First-principles data

| Formula | Symmetry | Case | expt. | Theory | Remark | Result |
|---|---|---|---|---|---|---|
| vanadium nitride | P63/mmc, hexagonal | +1.5% equibiaxial strain in (0001) | - | r2SCAN+rVV10 | - | density of states within about 0.2 eV of the Fermi energy 0.415 states/eV per atom |
| TlAlAs2 | P4/mmm, tetragonal | - | - | PBE+D3(BJ) | - | density of states within about 0.2 eV of the Fermi energy 0.391 states/eV per atom |
| Heusler MnCo2Ge | - | - | ordered moment = 3.25 μB (for Mn, XMCD) | PBE | - | density of states within about 0.2 eV of the Fermi energy 0.329 states/eV per atom; ⟨v_F⟩ 5.009 10⁵ m/s; spin polarisation in the vicinity of the Fermi level 96.26 %; largest single-site spin moment (m_max) 2.975 Bohr magnetons |
| CaAuGe | P-62m, hexagonal | - | - | LAK | doubtful | density of states within about 0.2 eV of the Fermi energy 0.447 states/eV per atom |
| RuIrNi | I4mm | - | - | PBEsol | - | density of states within about 0.2 eV of the Fermi energy 1.316 states/eV per atom; ⟨v_F⟩ 3.606 10⁵ m/s; orientationally averaged unscreened plasma frequency 6.831 eV; ω_p (basal plane) 7.264 eV; Drude plasma frequency for light polarized along c 5.869 eV; mean ρ_0 × λ over crystal directions 4.729 10⁻¹⁶ Ω m² |
| LiW2O6 | Fm-3m, cubic | - | - | PBE | - | density of states within about 0.2 eV of the Fermi energy 0.146 states/eV per atom |
| rutile chromium dioxide | - | - | - | r2SCAN | - | density of states within about 0.2 eV of the Fermi energy 0.169 states/eV per atom; spin polarisation in the vicinity of the Fermi level 100 %; largest single-site spin moment (m_max) 2.266 Bohr magnetons |
| C11b Hf2Cu | - | - | - | PBE | - | density of states within about 0.2 eV of the Fermi energy 0.505 states/eV per atom; ⟨v_F⟩ 3.774 10⁵ m/s |
| Nb2CN | Pmc21, orthorhombic | at 4.5 gigapascals | - | r2SCAN+rVV10 | - | density of states within about 0.2 eV of the Fermi energy 0.566 states/eV per atom |
| Hf2Nb2CrN5 | I4/mmm, tetragonal | +2.4% biaxial (001) strain at constant perpendicular cell length | - | PBEsol | - | density of states within about 0.2 eV of the Fermi energy 0.438 states/eV per atom; spin polarisation in the vicinity of the Fermi level 3.72 %; largest single-site spin moment (m_max) 2.559 Bohr magnetons; mean in-plane stress σ_∥ (positive = tensile) 14.52 GPa |
| strontium subnitride | R-3m, rhombohedral | uniaxial [0001] strain of -0.5% | - | PBE | - | density of states within about 0.2 eV of the Fermi energy 0.330 states/eV per atom; ⟨v_F⟩ 4.552 10⁵ m/s; energy difference ΔE with respect to the unstrained lattice 0.100 meV per atom; uniaxial stress (tension positive) -0.202 GPa |
| Si2C3 | R3m | - | - | rSCAN | - | density of states within about 0.2 eV of the Fermi energy 0.140 states/eV per atom |